When hexagonal LaPt2Zn3 in P6/mmm is calculated with LDA, the volume is 17.1 Å³ per atom.
When tetragonal NbV2Al in I4/mmm is calculated with r2SCAN+rVV10, the volume is 15.0 Å³ per atom.
We ran r2SCAN+D3(BJ) on cubic Sr3GeO5 in P-43m (at 15 GPa) and found that its volume is 14.6 Å³ per atom.
When ScHfMo4 in F-43m (at 2.5 GPa) is calculated with TM, the volume is 17.6 Å³ per atom.
We ran PET-MAD-S 1.6 (machine-learned potential) on orthorhombic Ag4Zn2InGa in Cmmm and found that its volume is 17.1 Å³ per atom.
We ran PET-OMat-S (machine-learned potential) on rhombohedral Rh2PtCoAl4 in R-3m and found that its volume is 13.4 Å³ per atom.
We ran GGA-PBEsol on LuMoO4Br in P-1 (-1.6% uniaxial strain along [001]) and found that its volume is 16.8 Å³ per atom.
When Sr2Mg2Pt2Si3Ge in C2 is calculated with PET-MAD-S 1.6 (machine-learned potential), the volume is 19.7 Å³ per atom.
We ran GGA-PBEsol on orthorhombic Ag2CdSnS2Se2 in Fmm2 and found that its volume is 25.4 Å³ per atom.
We ran HSE06 on Co4Ni4AsP3 in I4mm (at 5 GPa) and found that its volume is 10.8 Å³ per atom.
When orthorhombic RuAl3 in Cmcm is calculated with BLYP, the volume is 16.0 Å³ per atom.
When B3N2Sb in R32 is calculated with rev-vdW-DF2, the volume is 14.6 Å³ per atom.
When Mg3Zn2HgS6 in P3m1 is calculated with HSE06, the volume is 22.3 Å³ per atom.
We ran PET-OMAD-S (machine-learned potential) on tetragonal ScZnPO in P4/nmm and found that its volume is 14.4 Å³ per atom.
When chalcopyrite AgGaS2 (-1.5% biaxial strain in the (110) plane) is calculated with r²SCAN, the volume is 21.2 Å³ per atom. Measurements on unstrained AgGaS2 (I-42d) find a volume of 21.15 Å³/atom (diffraction).
We ran N12 on monoclinic Ga3AlN3As in Cm and found that its volume is 13.2 Å³ per atom.